Computed values

ZnAl2Se4 in P-42m was studied in HSE12, where its calculated largest energy gap near the Fermi level equals 3.441 eV and its calculated E_LUMO − E_HOMO equals 3.441 eV. Experimentally, ZnAl2Se4 (I-4) has a band gap of 3.52 eV (13 K, optical energy gap).
The point defect Se_O in ScCuOS in R-3m (sublattice concentration 1/8) was studied in PBEsol, where its calculated largest energy gap near the Fermi level equals 0.900 eV and its calculated E_LUMO − E_HOMO equals 0.900 eV.